Compound & Space group & expt. & Functional & Heat of formation [eV atom⁻¹] \\
\hline
SnS$_2$ & P2$_1$ & SnS2 (P-3m1): formation enthalpy -150 kJ/mol (298 K, thermochemical tables) & PET-MAD-S 1.6 (machine-learned potential) & -0.35 \\
InGaTe3 & P21/m & - & MACE-MPA-0+D3(BJ) (machine-learned potential) & -0.20 \\
MgVN$_2$ & R$\bar{3}$m & - & PBEsol & -1.08 \\
NaAuSrSe$_2$ & P2/c & - & OFR2 & -1.24 \\
TlInCl$_2$F$_4$ & C2/m & - & r²SCAN+D3(BJ)-ATM & -1.96 \\
Cd$_3$Se$_2$Te & Imm2 & - & SevenNet-0 (machine-learned potential) & -0.58 \\
CsK2BiF6 & R3 & - & rMS-RPBEl & -2.51 \\
Rh$_2$Al$_3$ & P$\bar{3}$m1 & - & PBEsol & -0.81 \\